When Bi2N (R-3m) is calculated with HSE06+D3(BJ), the mean atomic volume is 20 Å^3/atom.
When PbGe2SSeTe (I4mm) is calculated with r2SCANh+SOC, the mean atomic volume is 26 Å^3/atom.
Experiment gives unstrained LaNi2P2 (I4/mmm) a volume of 15.47 Å³/atom (diffraction). When LaNi2P2 (I4/mmm) (-1% biaxial strain in the (001) plane) is calculated with r²SCAN, the mean atomic volume is 16 Å^3/atom.
When Pb5SnS2Te4 (Pm) (-1.2% biaxial strain in the (100) plane) is calculated with PET-OMAD-S (machine-learned potential), the mean atomic volume is 30 Å^3/atom.
When Ba3SrHf4O12 (Amm2) (+3.6% biaxial strain in the (001) plane) is calculated with GGA-PBEsol, the mean atomic volume is 15 Å^3/atom.
We ran GGA-PBEsol on Mg2SnGeO6 (R3) and found that its mean atomic volume is 11 Å^3/atom.
When Ag4Cl3Br (I-42m) (-0.75% uniaxial strain along [001]) is calculated with GGA-PBEsol, the mean atomic volume is 26 Å^3/atom.
We ran GGA-PBEsol on Mg2ZnO3 (P21/m) and found that its mean atomic volume is 9 Å^3/atom.
When pyrochlore lutetium dititanate (+1% biaxial strain in the (001) plane) is calculated with GGA-PBEsol, the mean atomic volume is 11 Å^3/atom.
Experiment gives unstrained OsB2 (Pmmn) a volume of 9.18 Å³/atom (diffraction). When orthorhombic osmium diboride (+2% biaxial strain in the (001) plane) is calculated with GGA-PBEsol, the mean atomic volume is 9 Å^3/atom.
When MgZnO2 (P4/mmm) (+1.5% uniaxial strain along [110]) is calculated with optB88-vdW, the mean atomic volume is 10 Å^3/atom.
In experiments on Bi2O2Se (I4/mmm), the volume is 18.49 Å³/atom (diffraction). We ran MS0 on bismuth oxyselenide (I4/mmm) and found that its mean atomic volume is 19 Å^3/atom.